Calculated properties

1. AlSBr in C2/m, monoclinic: r²SCAN+D3(BJ) calculated minimum direct band gap 3.723 eV
2. 4H-zinc monosulfide, [1-100]–[11-20] shear strain: +4.5%: optB88-vdW calculated minimum direct band gap 1.882 eV [lab value: unstrained ZnS (4H, P63mc): band gap = 3.85 eV]
3. YSc2GaN4 (yttrium scandium gallium nitride) in Cmmm, orthorhombic: r²SCANh calculated minimum direct band gap 1.539 eV
4. MgHgS2 (magnesium mercury sulfide) in R3m, rhombohedral: DFT-HSE06 calculated minimum direct band gap 1.718 eV
5. LiIBr2 in P63/mmc, hexagonal: DFT-HSE06 calculated minimum direct band gap 1.930 eV, harmonic average of the effective mass of holes over crystal directions 1.210 m_0
6. MgZnO2 (magnesium zinc oxide) in C2/c, monoclinic: DFT-HSE06 calculated minimum direct band gap 4.297 eV [lab value: MgZnO2 (alloy, P63mc): band gap = 4.5 eV (film)]
7. RbNaAuSb in Ama2: DFT-HSE06 calculated minimum direct band gap 1.278 eV
8. KNaLiVTe4 in I-4, tetragonal: DFT-HSE06 calculated minimum direct band gap 1.254 eV
9. LiNbO3-type magnesium titanium trioxide in R3c, rhombohedral, +1% biaxial strain parallel to (10-10): DFT-HSE06 calculated minimum direct band gap 5.323 eV, elastic strain energy 1.777 meV per atom, mean in-plane stress σ∥ (positive = tensile) 3.124 GPa [lab value: unstrained MgTiO3 (geikielite, R-3): band gap = 3.7 eV]
10. CsSr2Nb3O10 in P4/mmm: DFT-HSE06 calculated minimum direct band gap 3.346 eV
11. AsSI (arsenic sulfoiodide) in C2/m, monoclinic: DSH calculated minimum direct band gap 2.252 eV
12. Si2Ge3 in Imma: DFT-PBEsol calculated minimum direct band gap 0.348 eV